{"compound": "tetragonal TaVO4", "space_group": "P-4m2", "system": "at p = 4.5 GPa", "method": "PBEsol", "remark": "doubtful", "largest spin moment on one atom [μB]": 1.502}
{"compound": "trigonal ZnCoO2", "space_group": "P3m1", "system": "FM ordering", "method": "PBE", "largest spin moment on one atom [μB]": 2.436}
{"compound": "FeGeSi", "space_group": "Ima2", "system": "spins alternating (110) planes", "method": "LDA", "largest spin moment on one atom [μB]": 0.000}
{"compound": "goethite (HFeO2)", "space_group": "Pnma", "expt.": "ordered moment 3.8 μB (powder, for Fe, quoted from Bocquet and Kennedy)", "method": "LDA", "largest spin moment on one atom [μB]": 3.836}
{"compound": "TlS2VO8", "space_group": "P-1", "method": "PBE+U", "largest spin moment on one atom [μB]": 1.900}
{"compound": "Co6SiBi4", "space_group": "P63/mmc", "method": "PBE", "largest spin moment on one atom [μB]": 0.000}
{"compound": "rhombohedral PtMnF6", "space_group": "R-3", "method": "r2SCAN+rVV10", "remark": "not the ground state", "largest spin moment on one atom [μB]": 4.014}
{"compound": "FeBi2O4", "space_group": "P4/ncc", "method": "r²SCAN", "largest spin moment on one atom [μB]": 3.640}
{"compound": "hexagonal FeCa3N3", "space_group": "P63/m", "method": "PBEsol", "largest spin moment on one atom [μB]": 1.701}
{"compound": "hexagonal Mn2SrBaO6", "space_group": "P-6m2", "method": "PBE", "largest spin moment on one atom [μB]": 2.639}
{"compound": "rhombohedral BiFeO3", "space_group": "R3c", "system": "+1.2% biaxial strain in the (0001) plane", "expt.": "unstrained BiFeO3 (rhombohedrally distorted perovskite, R3c): ordered moment 4.11 μB (single crystal, for Fe)", "method": "PBEsol", "largest spin moment on one atom [μB]": 3.627, "energy relative to the unstrained cell [meV/atom]": 3.048, "mean in-plane stress, positive in tension [GPa]": 3.602}
{"compound": "hexagonal Mn3Sr2Ba2F14", "space_group": "P-62m", "method": "r²SCAN", "largest spin moment on one atom [μB]": 4.610}
{"compound": "trigonal VCdCuF6", "space_group": "P-31c", "method": "r²SCAN", "largest spin moment on one atom [μB]": 2.040}
{"compound": "orthorhombic FeCu2GeS4", "space_group": "Fmm2", "system": "applied [010]–[001] shear of +3%", "expt.": "unstrained FeCu2GeS4 (I-42m): ordered moment 3.5 μB (for Fe, 4.2 K, powder neutron diffraction)", "method": "PBE", "largest spin moment on one atom [μB]": 3.091, "energy relative to the unstrained cell [meV/atom]": 2.216, "shear stress [GPa]": 1.252}
{"compound": "monoclinic Cu2CdMgO4", "space_group": "Pm", "system": "Pm atomic arrangement with 46% mixed pairs", "method": "HSEsol", "largest spin moment on one atom [μB]": 0.761}
{"compound": "monoclinic VCuOF4", "space_group": "P21/c", "method": "PBE+U", "largest spin moment on one atom [μB]": 0.950}
{"compound": "LaLuNi2O6", "space_group": "Imm2", "system": "spins alternating (110) planes", "method": "PBEsol", "remark": "doubtful", "largest spin moment on one atom [μB]": 0.001, "spin polarisation near the Fermi level [%]": -17.36}
{"compound": "monoclinic CrVLi2O4", "space_group": "C2/m", "system": "uniaxial strain ∥ [001]: +3%", "method": "HSE06", "largest spin moment on one atom [μB]": 2.838}
{"compound": "MnPS3", "space_group": "C2/m", "system": "+1.6% biaxial strain in the (001) plane, other dimensions held", "expt.": "unstrained MnPS3 (monoclinic layered, antiferromagnetic, C2/m): ordered moment 4.43 μB (for Mn, neutron powder diffraction)", "method": "LDA", "largest spin moment on one atom [μB]": 4.201}
{"compound": "monoclinic MnCdS2", "space_group": "C2/m", "system": "biaxial ε_∥ = +3%, (001) plane", "method": "LDA", "largest spin moment on one atom [μB]": 4.569}
{"compound": "Na3AgCr2O6", "space_group": "P6322", "method": "r²SCAN", "largest spin moment on one atom [μB]": 2.840}
{"compound": "NaCrTeS4", "space_group": "P2/m", "system": "-4.5% uniaxial strain along [010]", "method": "PBE", "largest spin moment on one atom [μB]": 2.825, "energy relative to the unstrained cell [meV/atom]": 14.53, "uniaxial stress, positive in tension [GPa]": -4.335}
{"compound": "tetragonal CrN", "space_group": "I4/mmm", "system": "uniaxial strain ∥ [001]: +2%", "expt.": "unstrained CrN (orthorhombic antiferromagnetic, Pnma): ordered moment 2.36 μB (for Cr, neutron diffraction)", "method": "PBEsol", "largest spin moment on one atom [μB]": 2.179, "energy relative to the unstrained cell [meV/atom]": 5.794, "uniaxial stress, positive in tension [GPa]": 10.89}
{"compound": "tetragonal MnZn2O4", "space_group": "P4122", "method": "r²SCAN", "largest spin moment on one atom [μB]": 2.940}
{"compound": "tetragonal Cu2CeSiGe", "space_group": "I4mm", "system": "biaxial ε_∥ = +1.6%, (100) plane", "method": "LDA", "largest spin moment on one atom [μB]": 0.449}
{"compound": "CrSBr", "system": "sheet, uniaxial strain of -2.4% in the sheet plane, transverse to the shortest primitive vector", "method": "r²SCAN", "largest spin moment on one atom [μB]": 3.054, "energy relative to the unstrained cell [meV/atom]": 6.239, "uniaxial stress, positive in tension [N/m]": -3.025}
{"compound": "orthorhombic TiZr2HfS8", "space_group": "Pmm2", "method": "PBEsol", "largest spin moment on one atom [μB]": 0.223}
{"compound": "monoclinic Al7Bi4VO18", "space_group": "P2", "method": "PBE+U", "largest spin moment on one atom [μB]": 1.880}
{"compound": "hexagonal MnLa4OS6", "space_group": "P63mc", "method": "PBE", "remark": "not the ground state", "largest spin moment on one atom [μB]": 4.049}
{"compound": "cubic FePt", "space_group": "Pm-3m", "expt.": "FePt (CuAuI type, P4/mmm): ordered moment 2.8 μB (for Fe, 300 K, ordered, moment parallel to c, neutron diffraction)", "method": "PBE", "remark": "not the ground state", "largest spin moment on one atom [μB]": 3.021}
{"compound": "monoclinic AlV2Ba3O9", "space_group": "Cm", "method": "PBE+U", "largest spin moment on one atom [μB]": 1.000}
{"compound": "TiMnCl6", "system": "sheet", "method": "HSEsol", "largest spin moment on one atom [μB]": 4.517}